Calculated properties

Formula & Space group & Functional & Calculated bandgap energy [eV] & lab value \\
\hline
NaSrHfSbO6 & F-43m & an optimally tuned hybrid with spin-orbit coupling & 6.4 & - \\
Al10MgO16 & R3m & DFT-HSE06 & 6.6 & - \\
VSc8Gd7O16 & R-3m & DFT-r2SCAN & 0.0 & - \\
rocksalt potassium fluoride & - & DFT-HSE06 & 8.4 & band gap = 10.7 eV (rocksalt) \\
wurtzite-stannite CdCu2SiSe4 & - & DFT-HSE06 & 1.6 & - \\
GaTi3O & Cmcm & DFT-r2SCAN & 0.0 & band gap = 0 eV (metallic, no gap) \\
ZrTiN2 & R-3m & DFT-PBEsol & 0.0 & - \\
NiCoSi4 & Fd-3m & DFT-r2SCAN & 0.0 & - \\
Pt3Cu3S8 & R-3m & DFT-r2SCAN & 0.0 & - \\
Sn8Cd4Be3RuP16 & I-4 & DFT-HSE06 & 0.0 & - \\
SbTeSe & C2/m & DFT-HSE06 & 0.4 & - \\
Ba(BrO3)2·H2O & C2/c & DFT-HSE06 & 6.0 & - \\
Nb3MnSe6 & P6_322 & r²SCAN+rVV10 & 0.0 & - \\
chalcopyrite BeSiAs2 & - & DD-r²SCANH with spin-orbit coupling & 1.7 & - \\
CuGePS & Pca2_1 & DFT-HSE06 & 1.3 & - \\
sarcopside ferrous phosphate & - & DFT-HSE06 & 4.0 & - \\